DFT results

crystal	symmetry	system	theory	remark	result	expt.
ordered LiGa₀.₅Al₀.₅O₂	No. 12	-	LDA	doubtful	hole mass (harmonic mean over directions) 1.148 m_e	-
PbZn₂PBi	No. 99	-	GGA-PBE	-	energy of formation 0.09 eV/atom	-
ordered Cd₀.₅Zn₀.₅Se₀.₅Te₀.₅	No. 25	-	LDA	-	volume 27.1 Å³/atom	-
antimony(III) sulfide	-	two-dimensional structure	PET-OMAD-S (machine-learned potential)	without LO-TO splitting	top optical phonon 298 cm-1	-
cadmium(II) sulfide	-	two-dimensional structure	GGA-PBEsol	-	electron affinity 4.47 eV	-
8H-zinc(II) sulfide	-	+2.4% biaxial strain in the (0001) plane	GGA-PBEsol	-	volume 19.9 Å³/atom	unstrained ZnS (8-layer polytype, P63mc): volume = 19.71 Å³/atom (diffraction)
ordered Mg₀.₅Zn₀.₅O	No. 156	+3% biaxial strain in the (0001) plane, other dimensions held	revPBE	-	theoretical smallest direct gap 1.740 eV	Mg0.5Zn0.5O (alloy, P63mc): band gap = 4.5 eV (film)
GeF2	Pnma	+1.5% biaxial strain in the (001) plane	LDA	-	mean electron mass 1.04 m_e	-
α-LiFeO2-type lithium indium oxide	-	-	HSE06@PBE	-	theoretical smallest direct gap 4.056 eV	-
GdYPt₂Sb₂	No. 160	-	GGA-PBEsol	-	theoretical band gap 0.18 eV	-
Pb2InNbO6	P4/mmm	-	AM05	-	theoretical smallest direct gap 1.702 eV	-
ordered Mg₀.₂₅Cd₀.₂₅Zn₀.₅O	No. 156	+2.25% biaxial strain in the (11-20) plane, other dimensions held	GGA-PBE	-	mean distance to the nearest neighbour 2.043 Å; shortest distance from O to its first shell of neighbours 2.008 Å; longest distance from O to its first shell of neighbours 2.284 Å	-
ordered Ga₀.₂₅Al₀.₇₅N	No. 8	-	r²SCAN	-	volume 10.6 Å³/atom	-
PHF₂	No. 19	-	rev-vdW-DF2	-	volume 12.9 Å³/atom	-
clinoenstatite (MgSiO3)	P21/c	-1.6% biaxial strain in the (010) plane	HSEsol	-	theoretical smallest direct gap 6.738 eV	unstrained MgSiO3 (enstatite, Pbca): band gap = 8.8 eV (300 K, normal-incidence specular reflectance)
NiFe	No. 221	-	PET-OMat-S (machine-learned potential)	doubtful: the cell is unstable against strain in DFT	elastic constant C11 21.85 GPa; elastic constant C12 187.1 GPa; elastic constant C44 94.77 GPa	-
Rb₂TaCl₆	No. 225	-	PET-OMat-S (machine-learned potential)	-	bulk modulus 12 GPa	-
CuCo2	P-3m1	-	PET-OMat-S (machine-learned potential)	-	energy of formation 0.08 eV/atom	-
PbP	No. 225	at 4 GPa	PET-OMat-S (machine-learned potential)	-	shear modulus (Hill average) 28.78 GPa; Young's modulus (Hill average) 76.86 GPa; elastic constant C11 141.2 GPa; elastic constant C12 45.98 GPa; elastic constant C44 20.30 GPa; Poisson's ratio (Hill average) 0.335	-
CsCl-type AuZn	-	-	LDA	-	density of states within about 0.2 eV of the Fermi level 0.228 states/eV per atom; mean Fermi velocity 15.37 10⁵ m/s	-
PbSrCrBiSe₆	No. 216	on the lattice of BaSrCrBiSe6	GGA-PBE	-	net moment 0.26 μB/atom	-
CrMoN₂	No. 164	on the lattice of NbMoN2	GGA-PBEsol	-	net moment 0.26 μB/atom	-
HfTiVN₃	No. 156	-	LDA+SOC	-	density of states within about 0.2 eV of the Fermi level 0.467 states/eV per atom	-
Rb₂PbO₃	No. 63	+1.6% uniaxial strain along [100]	HSE06@PBE	-	theoretical band gap 2.75 eV	-
NiP2	Pnnm	-	GGA-PBE	-	energy of formation -0.39 eV/atom	NiP2 (C2/c): formation enthalpy = -129.3 kJ/mol (298 K, relative to white phosphorus)
ZrPtSe₄	No. 13	+0.5% biaxial strain in the (100) plane	PBE+D3(BJ)	-	energy relative to the unstrained cell 0.379 meV/atom; mean in-plane stress, positive in tension 0.531 GPa	-
CoPt₂Ni	No. 47	+3% biaxial strain in the (100) plane, other dimensions held	revPBE	-	net moment 0.85 μB/atom	-
HfZr₂O₆	No. 164	at 2 GPa	GGA-PBE	-	lattice constant a 3.602 Å; lattice constant c 8.825 Å; density 7.652 g/cm³; mean distance to the nearest neighbour 2.201 Å; shortest distance from Zr to its first shell of neighbours 2.207 Å; longest distance from Zr to its first shell of neighbours 2.215 Å	-
ordered TiPtGe₀.₅Si₀.₅	No. 115	+0.75% biaxial strain in the (001) plane	B3LYP	-	theoretical band gap 2.01 eV	-
W₂MoS₅Se	No. 8	-	PET-MAD-S 1.6+D3(BJ) (machine-learned potential)	-	energy of formation -0.97 eV/atom	-
ordered Sn₀.₅Si₀.₅C	No. 115	+1.6% biaxial strain in the (001) plane	GW (G₀W₀@PBE)	-	theoretical band gap 1.80 eV	-
nickeline (nickel arsenide)	-	-1% biaxial strain in the (0001) plane	GGA-PBEsol	-	lattice constant a 3.565 Å; lattice constant c 5.000 Å; density 8.065 g/cm³; mean distance to the nearest neighbour 2.408 Å; shortest distance from As to its first shell of neighbours 2.408 Å; longest distance from As to its first shell of neighbours 2.408 Å	unstrained NiAs (NiAs type, P63/mmc): a = 3.6, c = 5 Å; unstrained NiAs (niccolite, hexagonal, P63/mmc): density = 7.77 g/cm³